Computed values

Cs2ZnSiS4 in Imm2 | HSE06 | E_form -1.19 eV atom⁻¹
Ti2ZrB2C in No. 65 | r2SCAN | E_form -0.92 eV atom⁻¹
holmium palladium antimonide (Ho2Pd3Sb2) in No. 224 | r2SCAN | E_form -0.98 eV atom⁻¹
BiF3 in Pnma | r2SCAN+D4 | E_form -2.65 eV atom⁻¹; vs measured: formation enthalpy -899.6 kJ/mol (solution calorimetry)
LuLiOF2 in No. 11 | r2SCAN | E_form -3.70 eV atom⁻¹
Ag3BiS3 in R3m | r2SCAN+D4 | E_form -0.20 eV atom⁻¹
ordered Rb0.2Li0.8F in No. 63 | r2SCAN0 | E_form -3.15 eV atom⁻¹
Th-Ni-Bi compound Th3Ni3Bi4 in No. 220 | PBE | E_form -0.66 eV atom⁻¹
LaCo2Pt3 in P6/mmm | PBE | E_form -0.50 eV atom⁻¹
strontium silicide (SrSi2) in No. 59 | r2SCAN | E_form -0.36 eV atom⁻¹; vs measured: SrSi2 (I41/amd): formation enthalpy -120.9 kJ/mol, or -0.4177 eV/atom (298 K, Knudsen effusion mass spectrometry and weight loss)
FeMn4B2P in No. 140 | r2SCAN | E_form -0.46 eV atom⁻¹
NiNaIO6 in No. 149 | r2SCAN | E_form -0.84 eV atom⁻¹
sodium zirconium vanadium fluoride (NaZr2VF11) in No. 12 | r2SCAN+U | E_form -3.74 eV atom⁻¹
Cu2Ni3SnS6 in P1 | r2SCAN | E_form -0.42 eV atom⁻¹
strontium oxide (SrO4) in No. 139 | PBE | E_form -1.10 eV atom⁻¹
sodium cadmium arsenide (NaCd4As3) in No. 166 | r2SCAN | E_form -0.31 eV atom⁻¹
barium iron aluminum hydride (Ba2Fe2Al2H13) in No. 174 | r2SCAN | E_form -0.27 eV atom⁻¹
Rb-Au-Ga compound Rb2Au2Ga in No. 63 | r2SCAN | E_form -0.20 eV atom⁻¹
Li2W2CN2 in P63/mmc | r2SCAN | E_form -0.63 eV atom⁻¹
Ba-Zn-Bi compound Ba2ZnBi2 in No. 59 | r2SCAN | E_form -0.92 eV atom⁻¹
CoAs in Pnma | r2SCAN+rVV10 | E_form -0.22 eV atom⁻¹; vs measured: formation enthalpy -56.9 kJ/mol
lithium manganese oxide (Li5Mn3O8) in No. 12 | r2SCAN+U+rVV10 | E_form -2.15 eV atom⁻¹
nickel iron germanide (Ni2FeGe) in No. 225 | r2SCAN | E_form -0.14 eV atom⁻¹; vs measured: Ni2FeGe (alloy, Pm-3m): formation enthalpy -103.2 kJ/mol (high-temperature direct reaction calorimetry)
Bi3O4Br2 in No. 65, non-spin-polarized | r2SCAN+rVV10 | E_form -1.19 eV atom⁻¹
manganese molybdenum oxide (MnMo2O6) in No. 136 | r2SCAN+U | E_form -2.03 eV atom⁻¹
platinum tin antimonide (Pt2SnSb) in No. 187 | r2SCAN | E_form -0.53 eV atom⁻¹
strontium manganese oxide (SrMn3O6) in No. 146 | r2SCAN | E_form -2.27 eV atom⁻¹
potassium vanadium molybdenum fluoride (KVMoF6) in No. 99 | r2SCAN+U+rVV10 | E_form -2.90 eV atom⁻¹
PtSeS in No. 29 | r2SCAN+rVV10 | E_form -0.33 eV atom⁻¹
rubidium sodium holmium bromide (RbNa2HoBr6) in No. 5 | r2SCAN+rVV10 | E_form -1.98 eV atom⁻¹
MgSO4 in No. 14 | r2SCAN | E_form -2.10 eV atom⁻¹; vs measured: MgSO4 (orthorhombic): formation enthalpy -1284.9 kJ/mol (298 K)
SrAgSeF in No. 129 | r2SCAN | E_form -2.26 eV atom⁻¹